## rhombohedral nickel sulphide, (11-20) face, slab thickness = 9.4 Å
optB86b-vdW results
work function: 5.46 eV

## Pd (palladium) (Fm-3m), (111) face, slab thickness = 17.9 Å
DFT-r2SCAN results
work function: 5.21 eV
expt.: work function 5.44 eV ((111) face)

## marcasite-type iron diselenide, (010) face, slab thickness = 8.7 Å
DFT-PBEsol results
remark: doubtful
work function: 4.93 eV

## TiFeSb4 (I422), (100) face, slab thickness = 13.3 Å
DFT-PBE results
work function: 4.59 eV